At the B3LYP level, monoclinic B2 O10 Pb4 S1 (space group #14) shows a calculated least direct gap of 4.66 eV. Experimentally, it has a band gap of 4.03 eV (monoclinic).
At the BLYP level, TbPO4 (space group I41/amd) (remark: of the electrons alone, at long wavelengths) shows a refractive index of 1.80 and a birefringence of 0.118. Experiment gives TbPO4 (I41/amd) a refractive index of 1.677 (at 589 nm, in the basal plane).
According to PBE, cubic C6 Cr23 (space group #225) has a spin moment of Cr of 0.00 μB.
At the r2SCAN0 level, NaCl-type GdN shows a lattice constant a of 4.978 Å. Experiment gives it a = 4.999 Å.
According to SCAN, chalcopyrite ZnSiP2 (space group I-42d) has a bulk modulus of 96 GPa. Experimentally, ZnSiP2 (I-42d) has a bulk modulus of 97.5 GPa (powder).
According to PBE, portlandite (Ca(OH)2) has an elastic constant C33 of 28.0 GPa, an elastic constant C44 of 7.6 GPa and an elastic constant C66 of 33.7 GPa. In the lab, it shows a C33 of 33.6 GPa (single crystal, Brillouin scattering), a C44 of 12 GPa (portlandite, single crystal, Brillouin spectroscopy) and a C66 of 35 GPa (single crystal, Brillouin scattering).
According to optB86b-vdW, ThSi2 (space group P6/mmm) has an energy of formation of -0.61 eV/atom. In experiments on it, the formation enthalpy is -174.1 kJ/mol (hexagonal, 298 K).
At the BEEF-vdW level, Ti2AlC MAX phase (space group P63/mmc) shows an energy of formation of -0.69 eV/atom.
According to PBE, rhombohedral C2 K2 Mg1 O6 (space group #166) has a lattice constant a of 5.206 Å and a lattice constant c of 17.840 Å. In experiments on it, a = 5.154, c = 17.288 Å (single crystal, synchrotron single-crystal XRD).
According to revPBE+D3, HgCdSBr (space group Cmmm) has a volume of 26.4 Å³/atom.
According to BEEF-vdW, A15 Mo3Al has an energy of formation of -0.24 eV/atom.
At the PBE+D3 level, orthorhombic K1 Nb3 O8 (space group #63) (remark: without LO-TO splitting) shows a top optical phonon of 971 cm-1.
According to r2SCAN0, rock-salt KBr has a highest phonon at Γ with LO-TO splitting of 164 cm⁻¹ and a LO phonon at Γ of 164 cm⁻¹. As measured, it has a zone-centre LO phonon of 166 cm⁻¹.
According to vdW-DF3-opt2, zircon-type LuPO4 has an energy of formation of -3.15 eV/atom. When it is measured, the formation enthalpy is -1956 kJ/mol, or -3.378 eV/atom (powder, 298.15 K, oxide-melt solution calorimetry).
At the PBEsol level, inverse spinel CoFe2O4 (space group #74) shows an isotropic shear modulus of 57.6 GPa, an isotropic Young's modulus of 156 GPa and an isotropic Poisson's ratio of 0.358. When CoFe2O4 (Fd-3m) is measured, the Poisson's ratio is 0.307 (polycrystal, 95% dense, ultrasonic longitudinal and transverse speeds).
According to r2SCAN+D3, rock-salt EuO has a volume of 15.9 Å³/atom. Measurements on EuO (Fm-3m) find a volume of 17.01 Å³/atom (diffraction).